formula  space group  system  method  remark  result  experiment
PbGeSe3  P3m1  +1.5% biaxial strain in the (0001) plane  rVV10  -  density of electronic states g(E) within roughly 0.2 eV on either side of the Fermi level 0.470 states/eV per atom; energy relative to the unstrained structure 1.808 meV atom⁻¹; average in-plane stress (tensile positive) 0.762 GPa  -
Sb₂STe₂  -  2D form  DFT (LDA)  doubtful  ionization potential 5.01 eV  -
NaCl-type thallium iodide  -  (001)-plane biaxial strain: -0.5%  PET-OMat-S (machine-learned potential)  -  atomic volume 44.7 Å³/atom  unstrained TlI (Pm-3m): volume = 36.99 Å³/atom (diffraction)
RhCd  P6₃/mmc, no. 194  -  DFT-PBEsol  -  atomic volume 19.5 Å³/atom  -
BaFe₂OS₂  Pmmn, no. 59  -  SCAN  -  net spin moment 1.33 Bohr magnetons per atom  -
MoSTe  R3m  -  PBE+D3(BJ)  -  lowest q = 0 optical phonon frequency ν_opt (minus sign if imaginary) 162.1 cm⁻¹  -
HfTaTiVSi₈  Cm, no. 8  +2% uniaxial strain parallel to [010]  DFT-PBEsol  -  atomic volume 14.4 Å³/atom  -
ScBi₃O₆  R3, no. 146  -  HSEsol  -  calculated band gap E_g 3.27 eV  -
ordered Al₀.₇₅Ga₀.₂₅Bi  P4̄3m, no. 215  (001)-plane biaxial strain: +1%  HSEsol  -  calculated direct gap E_g,dir 0.226 eV  -
NiAuIn₂  P2/m, no. 10  (100)-plane biaxial strain: +1.5%  PET-OMat-S (machine-learned potential)  -  atomic volume 20.6 Å³/atom  -
Pb₂ZrHfO₆  P4/mmm, no. 123  -  MACE-MPA-0 (machine-learned potential)  -  atomic volume 14.6 Å³/atom  -
HfZrC2  R-3m  +3% biaxial strain in the (0001) plane, other dimensions held  DFT-PBE  -  calculated band gap E_g 0.00 eV  -
InAlO3  R3c  -  DFT-PBEsol  without LO-TO splitting  maximum zone-center phonon frequency (no LO-TO splitting) 676 cm⁻¹  -
SrNi₂In₃  P6/mmm, no. 191  -  DFT-PBE  -  atomic volume 21.2 Å³/atom  -
cubic perovskite lithium tantalate  -  -  PET-OMat-S (machine-learned potential)  -  atomic volume 12.4 Å³/atom  LiTaO3 (R3c): volume = 10.57 Å³/atom (293 K, diffraction)
Mg₂ZrTiS₆  R3, no. 146  -  PET-OMat-S (machine-learned potential)  -  atomic volume 20.4 Å³/atom  -
Sc2BiAlO6  R3  +2% uniaxial strain along [0001]  WC  -  energy relative to the unstrained structure 2.382 meV atom⁻¹; axial stress under uniaxial loading (tensile positive) 3.193 GPa  -
Pb2ZrSnO6  Amm2  +1% biaxial strain in the (001) plane  MACE-MPA-0 (machine-learned potential)  -  atomic volume 14.9 Å³/atom  -
umangite (Cu₃Se₂)  -  -  AM05  doubtful: it includes the strain energy of another functional's geometry  E_form -0.01 eV/atom  formation enthalpy = -96.8 kJ/mol (298.15 K, mean of direct synthesis calorimetry and electrochemical cell results)
manganese disulfide  Fd3̄m, no. 227  in the ferromagnetic phase  DFT-PBE  doubtful: it includes the strain energy of another functional's geometry  E_form -0.54 eV/atom  MnS2 (hauerite, Pa-3): formation enthalpy = -223.8 kJ/mol (298 K)
LaCu₄Ni  Cmmm, no. 65  -  LDA (VWN)  -  density of electronic states g(E) within roughly 0.2 eV on either side of the Fermi level 0.533 states/eV per atom  -
SnPtSe₂S₂  -  2D form, biaxial in-plane strain ε = +1.5%  DFT-PBEsol  -  energy relative to the unstrained structure 5.203 meV atom⁻¹; mean in-plane 2D stress (positive = tensile) 1.409 N/m  -
Pd₂HgAg  C2/m, no. 12  +2% biaxial strain parallel to (010), zero out-of-plane strain  DFT-PBEsol  -  total DOS at the Fermi energy 0.460 states/eV per atom; energy relative to the unstrained structure 13.39 meV atom⁻¹; average in-plane stress (tensile positive) 6.093 GPa  -
wurtzite magnesium oxide  -  -  GW (G0W0@PBE)  -  calculated direct gap E_g,dir 5.713 eV  MgO (Fm-3m): band gap = 7.7 eV (direct, optical)
MgZn₅S₆  P3m1, no. 156  -  DFT (LDA)  -  E_form -0.99 eV/atom  -
Ti2WRu3  Cmmm  -0.5% uniaxial strain along [100]  PET-MAD-S 1.6 (machine-learned potential)  -  energy relative to the unstrained structure 0.232 meV atom⁻¹; axial stress under uniaxial loading (tensile positive) -1.011 GPa  -
In₂Hf₂O₇  Fd3̄m, no. 227  external pressure of 6 GPa  DFT-r2SCAN  -  hole conductivity effective mass (directional harmonic mean) 1.258 m_e  -
sodium nitrite  Imm2, no. 44  -  PET-MAD-S 1.6 (machine-learned potential)  without LO-TO splitting  maximum zone-center phonon frequency (no LO-TO splitting) 1329 cm⁻¹  highest zone-centre phonon = 1327 cm⁻¹ (powder, Raman)
lead tin fluoride  C222₁, no. 20  -  HSE06@PBE  -  calculated direct gap E_g,dir 4.125 eV  PbSnF4 (fluorite, Fm-3m): band gap = 3.5 eV (quenched to room temperature)
ordered Ge₀.₅₆₂₅Si₀.₄₃₇₅  Pm, no. 6  (100)-plane biaxial strain: -1.2%  DFT-PBEsol  doubtful: the gap is so narrow that the bands may be crossed or inverted  calculated direct gap E_g,dir 0.172 eV  -
BAl₃N₄  P3m1, no. 156  -  DFT-HSE06  -  calculated band gap E_g 5.52 eV  -
GaSc₅N₆  P3̄m1, no. 164  -  MACE-MPA-0 (machine-learned potential)  -  E_form -1.64 eV/atom  -